DFT results

HSE06 hybrid DFT gives ZrTiGe₄O₁₂ [C2] a calculated widest band gap in the vicinity of the Fermi level of 5.296 eV and a calculated energy of the lowest unoccupied state relative to the highest occupied state of 5.296 eV.

HSE06 hybrid DFT predicts that Te substituting for I in CsRbBrI [P4/mmm] (25% Te) has a calculated widest band gap in the vicinity of the Fermi level of 2.712 eV, a calculated energy of the lowest unoccupied state relative to the highest occupied state of 1.155 eV, a cell spin magnetic moment of 1 μB and a highest spin magnetic moment among all atomic sites of 0.468 μB.

HSE06 hybrid DFT predicts that P substituting for Si (site 2 of 5) in Ti2Si5C7 [R3m] (5% P) (remark: doubtful: the k-mesh, or the interpolation on it, may be too coarse) has a calculated widest band gap in the vicinity of the Fermi level of 1.560 eV.

HLE17 predicts that LuAl₃C₃ [P6₃/mmc] has a calculated widest band gap in the vicinity of the Fermi level of 0.866 eV and a calculated energy of the lowest unoccupied state relative to the highest occupied state of 0.866 eV.

HSE06 hybrid DFT predicts that rhombohedral Bi2Se3 [R-3m] has a calculated widest band gap in the vicinity of the Fermi level of 0.802 eV and a calculated energy of the lowest unoccupied state relative to the highest occupied state of 0.802 eV. In the lab, it shows a band gap of 0.16 eV (layered, ambient-pressure phase, optical).

HSE06 hybrid DFT gives a neutral Ga vacancy (site 2 of 3) in Ga₃Al₅P₇As [R3m] (48-atom simulation cell) (remark: doubtful: the run may have ended in a false, metastable or unconverged electronic or spin state) a calculated widest band gap in the vicinity of the Fermi level of 1.159 eV and a calculated energy of the lowest unoccupied state relative to the highest occupied state of 0.000 eV.

GGA-PBEsol predicts that substitutional P on the Sb site in KB₂SbO₆ [R3̄] (site fraction 1/4) has a calculated widest band gap in the vicinity of the Fermi level of 3.615 eV and a calculated energy of the lowest unoccupied state relative to the highest occupied state of 3.615 eV.

TASK gives substitutional Zr on the Mg site in zincblende MgTe (site fraction 1/16) a calculated widest band gap in the vicinity of the Fermi level of 2.513 eV and a calculated energy of the lowest unoccupied state relative to the highest occupied state of 1.404 eV. As measured, undoped MgTe (F-43m) has a band gap of 3.67 eV (2 K).

DD-PBE0 gives BaZrSiO₅ [C2/c] a calculated widest band gap in the vicinity of the Fermi level of 6.736 eV and a calculated energy of the lowest unoccupied state relative to the highest occupied state of 6.736 eV.

HISS gives a neutral native Mn interstitial in BaMnS₂O₈ [P321] (36-atom simulation cell) a calculated widest band gap in the vicinity of the Fermi level of 3.970 eV, a calculated energy of the lowest unoccupied state relative to the highest occupied state of 0.566 eV, a cell spin magnetic moment of 18 μB and a highest spin magnetic moment among all atomic sites of 4.303 μB.

HSE06 hybrid DFT predicts that MgCd₄S₂Se₃ [Cm] has a calculated widest band gap in the vicinity of the Fermi level of 1.812 eV and a calculated energy of the lowest unoccupied state relative to the highest occupied state of 1.812 eV.

HSE06 hybrid DFT predicts that a neutral Te vacancy (next to 1 Cd and 3 Zn) in ordered Cd₀.₂Zn₀.₈Te [I4̄] (30-atom simulation cell) has a calculated widest band gap in the vicinity of the Fermi level of 2.082 eV and a calculated energy of the lowest unoccupied state relative to the highest occupied state of 2.082 eV.

DD-PBE0 gives chalcopyrite ZnGeAs₂ [I4̄2d] a calculated widest band gap in the vicinity of the Fermi level of 0.574 eV and a calculated energy of the lowest unoccupied state relative to the highest occupied state of 0.574 eV. In the lab, it shows a band gap of 1.15 eV.

HSE06 hybrid DFT predicts that substitutional Lu on the Ca site in Ca₂Ga₂O₅ [Ima2] (25% Lu-doped) has a calculated widest band gap in the vicinity of the Fermi level of 3.419 eV and a calculated energy of the lowest unoccupied state relative to the highest occupied state of 0.000 eV.

DFT-LDA gives Sn substituting for Si in SiN2 [Pa-3] (1 in 16) a calculated widest band gap in the vicinity of the Fermi level of 4.884 eV and a calculated energy of the lowest unoccupied state relative to the highest occupied state of 4.884 eV.

BEEF-vdW predicts that Sb substituting for Te in Ga2S2Te [I41md] (1 in 8) (remark: doubtful) has a calculated widest band gap in the vicinity of the Fermi level of 1.143 eV.